Computed values

| crystal | space group | case | experiment | method | remark | result |
|---|---|---|---|---|---|---|
| InAl3P4 | P-43m | Mg on In's site | - | a hydrogen-like model (on r2SCAN's band mass) | a hydrogen-like estimate | acceptor ionization energy 0.14 eV; deepest defect level measured from the nearest band edge 0.14 eV |
| TaAgCs2S4 | Fddd | - | volume 32.40 Å³/atom (diffraction) | r2SCAN+rVV10 | - | volume per atom 31.8 Å³/atom |
| Al3CdSb3Te | R3m | - | - | r2SCAN+rVV10 | - | ρ_calc 4.67 g/cc; energy relative to competing phases 12 meV atom⁻¹; cohesion energy 3.22 eV/atom |
| Ca2HgSe3 | C2/c | - | - | r2SCAN | - | high-frequency dielectric constant ε∞ (r2SCAN) 8.43 |
| Ga2Se5 | C2 | - | - | the study of doping limits (r2SCAN+rVV10, against HSE06's band edges) | - | p-type dopability limit above the valence band edge 0.08 eV |
| Ga2Ca3Si3O12 | Ia-3d | - | - | r2SCAN+rVV10 | - | magnetic moment 0.00 μ_B/atom |
| Ti2Ho2O7 | Fd-3m | - | density 6940 kg/m³, or 6.94 g/cm³ | PBE0 | - | ρ_calc 7.06 g/cc |
| Ti5Si2Sb(001) slab | I4/mcm | - | - | r2SCAN | - | WF 4.23 eV |
| Al3AgY2 | Cm | - | - | r2SCAN | - | maximum local magnetic moment 0.11 μB; spontaneous magnetization 0.05 T; unsigned degree of spin polarisation at EF 25 %; energy by which FM order is favored over the best competing order 7 meV per magnetic atom |
| PrRh2Sn4 | Pnma | - | - | r2SCAN | - | bulk modulus 102 GPa |
| Bi24AgTe23Se24 | P1 | - | - | r2SCAN+rVV10 | - | magnetic moment 0.00 μ_B/atom |
| GaZn3AgS5 | P1 | - | - | r2SCAN+rVV10 | - | ρ_calc 4.41 g/cc; energy relative to competing phases 13 meV atom⁻¹; cohesion energy 3.48 eV/atom |